NiCo$_{2}$V$_{3}$Si$_{3}$ (P3m1, no. 156), -0.8% uniaxial strain along [1-100]
functional: DFT (r2SCAN)
remark: doubtful
volume: 13.3 A^3/atom

Al$_{3}$GaN$_{4}$ (Pm, no. 6)
functional: DFT (PBEsol)
volume: 10.7 A^3/atom

V$_{2}$HgCdO$_{7}$ (C2, no. 5)
functional: SevenNet-l3i5 (machine-learned potential)
volume: 15.3 A^3/atom

zinc-blende BiGa, at 1 GPa
functional: DFT (PBE)
volume: 32.7 A^3/atom

3C-SiC (F-43m, no. 216), +3% biaxial strain in the (001) plane
functional: PET-OMat-S (machine-learned potential)
volume: 10.9 A^3/atom
experiment: unstrained SiC (F-43m): volume = 10.35 Å³/atom (diffraction)

SrHf7 (Pmm2)
functional: BLYP
volume: 24.9 A^3/atom

Ru$_{4}$Ge$_{3}$Si (R3, no. 146), -2% biaxial strain in the (11-20) plane
functional: PET-MAD-S 1.6 (machine-learned potential)
volume: 13.8 A^3/atom

Ta$_{6}$CN$_{5}$ (P2/m, no. 10), at 6 GPa
functional: PET-OMAD-S (machine-learned potential)
volume: 10.4 A^3/atom